crystal & symmetry & case & experiment & theory & cell volume per atom [Å³/atom] \\
\hline
NiMg & Pm$\bar{3}$m & - & - & PBEsol & 13.6 \\
LaRe3Si2 & P6/mmm & +2% biaxial strain in the (0001) plane & - & PET-OMAD-S (machine-learned potential) & 17.3 \\
klockmannite CuSe & - & - & volume = 19.31 Å³/atom (diffraction) & PBE+D3(BJ) & 19.7 \\
MoSn$_2$S$_6$ & R$\bar{3}$ & under uniaxial strain of -1.5% in the [0001] direction & - & rev-vdW-DF2 & 21.4 \\
Pd$_2$CoF$_6$ & P4$_2$/mnm & - & - & PBE+U & 13.7 \\
Pd8SiGe3 & P-6m2 & - & - & PBE & 15.2 \\
Ti$_2$CN & R$\bar{3}$m & under uniaxial strain of +2.4% in the [1$\bar{1}$00] direction & - & PET-OMat-S (machine-learned potential) & 10.0 \\
HfTi3Al2C2 & P3m1 & - & - & MACE-MPA-0 (machine-learned potential) & 14.6 \\
Co$_3$Pd & C2/m & +1.5% (001) biaxial strain & - & PBEsol & 11.8 \\
MoAl3 & I4/mmm & - & MoAl3 (Cm): volume = 15.11 Å³/atom (diffraction) & PBEsol & 14.9 \\
pyrochlore Y$_2$Mn$_2$O$_7$ & - & +0.75% (001) biaxial strain & unstrained Y2Mn2O7 (Fd-3m): volume = 11.03 Å³/atom (diffraction) & PBEsol & 11.0 \\
HfSiO4 & P21 & - & HfSiO4 (I41/amd): volume = 10.73 Å³/atom (diffraction) & PBE & 21.3 \\
LaCu$_2$AlO$_4$ & C2/m & pressurized to 10 GPa & - & PBEsol & 12.7 \\
ZrMoS$_4$ & P2/m & - & - & optB88-vdW & 19.8 \\
LuYHg$_6$ & R$\bar{3}$m & - & - & MACE-MPA-0 (machine-learned potential) & 23.4 \\
PdInSn$_2$ & P$\bar{3}$m1 & - & - & PET-OMat-S (machine-learned potential) & 24.9 \\